crystal & symmetry & system & experiment & theory & cell volume per atom [Å³/atom] \\
\hline
LiCu$_{3}$O$_{2}$ & Pn$\bar{3}$m & - & - & r2SCAN & 10.5 \\
Ca$_{6}$SnGeO$_{2}$ & P4/mmm & (001)-plane biaxial strain: +1.2% & - & PBE+D3(BJ) & 21.5 \\
Li$_{2}$TaNbO$_{6}$ & C2 & (100)-plane biaxial strain: -1% & - & r2SCAN & 11.7 \\
MnTe$_{2}$ & Pa$\bar{3}$ & - & volume = 27.89 Å³/atom (diffraction) & rev-vdW-DF2 & 23.9 \\
Co$_{3}$Ni$_{4}$Cu$_{3}$ & P3m1 & (0001)-plane biaxial strain: -3% & - & PET-OMat-S (machine-learned potential) & 10.6 \\
PbSnSeTe & R3m & - & - & SevenNet-l3i5 (machine-learned potential) & 31.3 \\
PdNiSi2 & Pmn21 & -1.2% biaxial strain in the (010) plane & - & PBEsol & 13.1 \\
TaAlN & P4/nmm & - & - & PBEsol & 13.0 \\
CoVSe$_{4}$ & Cmmm & at a pressure of 7.5 GPa & - & LDA & 17.1 \\
Sc$_{8}$Se$_{3}$Te & P3m1 & - & - & LDA & 21.9 \\
Zn$_{2}$SSe & P$\bar{4}$m2 & - & - & PBE & 21.8 \\
Sc$_{3}$Co$_{2}$Ge$_{3}$ & Cmcm & (001)-plane biaxial strain: -1% & unstrained Sc3Co2Ge3 (Cmcm): volume = 16.76 Å³/atom (diffraction) & PBEsol & 15.8 \\